According to HSE, Ba5TeS4 in R-3m has a calculated direct gap Eg^dir of 2.37 eV.
According to r²SCAN, the strontium cobalt scandium sulfide SrCoSc2S6 in Pnma has a calculated density of 3.48 g/cc, an E_compound − E_competing phases of 193 meV/atom, an atomization energy per atom of 4.79 eV atom⁻¹ and a total density of states (TDOS) at EF of 0.30 per eV per atom.
At the r²SCAN level, the yttrium magnesium oxide Y2Mg2O5 in R32 shows a calculated density of 4.42 g/cc, an E_compound − E_competing phases of 123 meV/atom and an atomization energy per atom of 6.22 eV atom⁻¹.
At the r²SCAN level, the iron nickel silicide Fe5Ni5Si6 in Amm2 shows an average volume per atom of 11.2 A^3/atom.
At the r²SCAN with spin-orbit coupling in second variation level, FeNi7 intermetallic in P-6m2 shows an orbital contribution μL to the moment of the most magnetic atom in r²SCAN of 0.044 Bohr magnetons.
According to r²SCAN, the platinum germanide Pt3Ge5 in P4/mmm has a formation energy of -0.08 eV atom⁻¹.
At the r²SCAN+DMFT on the frontier bands at 600 K level, SrCaCrTiO6 in P42/n shows a z component of the instantaneous local moment in frontier-band DMFT of 1.99 Bohr magnetons.
According to an optimally tuned hybrid with spin-orbit coupling, NiAs-type MgTe in P63/mmc has a calculated bandgap of 1.59 eV. As measured, MgTe (phase not stated) has a band gap of 3.5 eV (approximate).
According to r²SCAN+rVV10, the tantalum tin arsenide Ta4SnAs5 in Cm has a calculated density of 10.82 g/cc, an E_compound − E_competing phases of 40 meV/atom, an atomization energy per atom of 5.74 eV atom⁻¹ and a total density of states (TDOS) at EF of 0.18 per eV per atom.
According to r²SCAN, CrIrO5 in C2 has a formation energy of -1.25 eV atom⁻¹.
According to r²SCAN, α-Ti3SiC2 has an average volume per atom of 12.0 A^3/atom. Experimentally, it has a volume of 11.96 Å³/atom (diffraction).
At the r²SCAN+rVV10 level, Ir2Sb3O6 in P21/c (no spin) shows a calculated density of 9.58 g/cc, an atomization energy per atom of 4.62 eV atom⁻¹ and a total density of states (TDOS) at EF of 0.112 per eV per atom.
At the r²SCAN level, TaPdGa intermetallic in F-43m shows a formation energy of -0.28 eV atom⁻¹.
According to r²SCAN, the yttrium boride YB4 in P4/mbm has a magnetic moment of 0.00 μB per atom.
According to r²SCAN+rVV10, IrAsO5 in P21212 (remark: the magnetic order is undecided) has a magnetic moment of 0.04 μB per atom.
According to r²SCAN, the rhodium gold carbide Rh5AuC4 in R-3m has an average volume per atom of 12.1 A^3/atom.
At the r²SCAN+U+rVV10 level, the bismuth copper cobalt oxide Bi2CuCoO6 in Pnma shows an average volume per atom of 13.2 A^3/atom.
According to r²SCAN, CoPb intermetallic in P4/nmm has a formation energy of 0.09 eV atom⁻¹.
At the r²SCAN+rVV10 level, the bismuth scandium tin oxide BiScSnO5 in P212121 shows a calculated density of 7.35 g/cc, an E_compound − E_competing phases of 16 meV/atom and an atomization energy per atom of 5.44 eV atom⁻¹.
According to r²SCAN, YTi4Mn2 intermetallic in I4/mmm has an average volume per atom of 18.6 A^3/atom.
According to r²SCAN, the cobalt silicide Co4Si7 in R-3m has a calculated bandgap of 0.00 eV.
According to r²SCAN+rVV10, the copper tin sulfide Cu3SnS4 in Pmm2 has a calculated density of 4.77 g/cc, an atomization energy per atom of 3.91 eV atom⁻¹ and a total density of states (TDOS) at EF of 0.377 per eV per atom. Measurements on Cu3SnS4 (kuramite, I-42m) find a density of 4.56 g/cm³ (calculated from cell, X-ray).
At the r²SCAN+rVV10 level, AuTaSbS5 in P-1 shows a formation energy of -0.53 eV atom⁻¹.
At the r²SCAN+rVV10 level, HoGaBr6 in R-3m shows an average volume per atom of 43.5 A^3/atom.